DFT results

Task: estimate the MACE-MPA-0 (machine-learned potential) result for Ba<sub>2</sub>VNbO<sub>6</sub> in P4/mmm (uniaxially strained by +1.5% along [001]).
Answer: average volume per atom 14.1 Å^3/atom

Experiment gives unstrained Fe3O4 (Fd-3m) a volume of 10.50 Å³/atom (diffraction).
Task: estimate the DFT (PBEsol) result for magnetite (Fe3O4) in Fd-3m (+2% uniaxial strain along [001]).
Answer: average volume per atom 10.1 Å^3/atom